Computed values

DFT (PBEsol) gives rhombohedral CdZn2In2O6 in R3m, No. 160 (remark: doubtful: the gap is so narrow that the bands may be inverted) an effective mass of electrons of 0.09 m_e.
PW91 predicts that NaCl-type stannous sulfide has a mean atomic volume of 24.8 Å3/atom. In the lab, it shows a volume of 24.39 Å³/atom (diffraction).
PET-OMAD-S (machine-learned potential) gives orthorhombic ordered Si0.5Ge0.5C7 in Imm2, No. 44 (under biaxial strain of +3% in the (001) plane, other dimensions fixed) an E_strained − E_unstrained of 29.56 meV/atom and a mean in-plane stress σ∥ (positive = tensile) of 21.35 GPa.
DFT (PBE) predicts that tetragonal BaO2 in I4/mmm (+1.6% biaxial strain in the (100) plane) has an E_strained − E_unstrained of 3.348 meV/atom and a mean in-plane stress σ∥ (positive = tensile) of 1.859 GPa.
DFT (LDA) predicts that monoclinic HgZn5Se6 in Pm, No. 6 (+2% (001) biaxial strain) has a mean atomic volume of 23.4 Å3/atom.
DFT (PBEsol) gives rhombohedral Ti3WCo8 in R3m, No. 160 a ΔEf of -0.25 eV atom⁻¹.
rigid-ion Morse (force field) gives monoclinic ordered Mg0.25Zn0.75O in Pm, No. 6 (under 4 GPa) a mean atomic volume of 11.4 Å3/atom.
HSE06@PBE gives α-quartz GeO2 in P3221 (-1% biaxial strain in the (10-10) plane) a theoretical bandgap energy of 5.06 eV. Experiment gives unstrained GeO2 (hexagonal, quartz type, P3121) a band gap of 6.6 eV.
r2SCAN+D3(BJ)-ATM predicts that Ba3Ti2SnO9 in Cmmm (+1.2% uniaxial strain along [100]) has a mean atomic volume of 13.2 Å3/atom.
DFT (PBE) gives orthorhombic RhCu3 in Cmmm, No. 65 a N(E) within ~0.2 eV of EF of 0.713 states/eV per atom and an average electron speed at the Fermi level of 3.869 10⁵ m/s.
RPBE predicts that orthorhombic SbTaCl8 in Cmmm, No. 65 (under 2 GPa) has a theoretical minimum direct energy gap of 1.142 eV.
PET-OMAD-S (machine-learned potential) gives Ge5Sn7 in P3m1 a mean atomic volume of 29.6 Å3/atom.
SevenNet-0+D3(BJ) (machine-learned potential) gives rutile titanium(IV) oxide a ΔEf of -3.09 eV atom⁻¹. Experiment gives TiO2 (P42/mnm) a formation enthalpy of -943.9 kJ/mol (298 K, CODATA review of thermochemical data).
DFT (PBEsol) predicts that cubic ordered Ta0.5Nb0.5 in Pm-3m, No. 221 (remark: doubtful: it includes the strain energy of another functional's geometry) has a ΔEf of 0.01 eV atom⁻¹.
DFT (r2SCAN) gives monoclinic ordered CoGe0.5Si0.5 in P2_1, No. 4 (-0.75% [100] uniaxial strain) a mean atomic volume of 11.2 Å3/atom.
DFT (PBEsol) predicts that tetragonal Sr4As2O in I4/mmm, No. 139 (+3% [110] uniaxial strain) has a mean ε_trans of -0.699 %.
DFT (PBE) gives TaTi3Si3Ge in Pm a N(E) within ~0.2 eV of EF of 0.489 states/eV per atom.
DFT (PBEsol) predicts that tetragonal Ba2HfZrO6 in P4/mmm, No. 123 (+2.25% uniaxial deformation along [001], cell otherwise fixed) has an E_strained − E_unstrained of 6.740 meV/atom and a σ (uniaxial, tension positive) of 6.663 GPa.
DFT (PBE) gives orthorhombic calcium hafnium oxide (+1.5% (100) biaxial strain) (remark: doubtful: it includes the strain energy of another functional's geometry) an E_strained − E_unstrained of -8.900 meV/atom.
DFT (PBEsol) gives rhombohedral CoNiSi4 in R-3m, No. 166 (-1% (10-10) biaxial strain) a N(E) within ~0.2 eV of EF of 0.175 states/eV per atom, an E_strained − E_unstrained of 2.593 meV/atom and a mean in-plane stress σ∥ (positive = tensile) of -3.324 GPa.
DFT (LDA) predicts that NaCl-type cadmium monosulfide has a mean atomic volume of 19.0 Å3/atom. When CdS (F-43m) is measured, the volume is 24.81 Å³/atom (diffraction).
DFT (LDA) predicts that rhombohedral AlGaO3 in R32, No. 155 (remark: doubtful) has a hole conductivity effective mass (directional harmonic mean) of 1.457 m_e.
SevenNet-0 (machine-learned potential) predicts that monoclinic RuPdNi2Ge4 in Pm, No. 6 has a ΔEf of -0.36 eV atom⁻¹.
DFT (PBEsol) predicts that tetragonal Ba2ZrSnO6 in P4/mmm, No. 123 (+1.2% (110) biaxial strain) (remark: without LO-TO splitting) has a highest optical phonon frequency at Γ of 744 cm-1.
revPBE predicts that a sheet of AgTa2S4 has a N(E) within ~0.2 eV of EF of 0.333 states/eV per atom.
DFT (LDA) predicts that In4NAs3 in Pmm2 has a mean atomic volume of 23.5 Å3/atom.
DFT (LDA) gives Re3Rh5 in Pmm2 a mean atomic volume of 13.7 Å3/atom.
PET-OMat-S (machine-learned potential) predicts that hexagonal Ba3Sr3Mn2N6 in P-6, No. 174 (under biaxial strain of +4.5% in the (0001) plane, other dimensions fixed) has an E_strained − E_unstrained of 12.65 meV/atom and a mean in-plane stress σ∥ (positive = tensile) of 1.660 GPa.
hybrid DFT (HSE06) gives Sr2RuNbO6 in P4/mmm a largest atomic spin magnetic moment of 0.897 μB.
PET-OMat-S (machine-learned potential) predicts that monoclinic CoPtGeSi in Pm, No. 6 has a lowest zone-centre optic mode frequency (negative when imaginary) of 75.58 cm-1.
HSE06@PBE predicts that SrBiO3 in P21/c has a theoretical minimum direct energy gap of 1.958 eV.
CHGNet 0.3.0 (machine-learned potential) predicts that Ta3Ti2WN6 in P3 (+2.4% biaxial strain in the (0001) plane, other dimensions held) has an E_strained − E_unstrained of 15.01 meV/atom and a mean in-plane stress σ∥ (positive = tensile) of 8.283 GPa.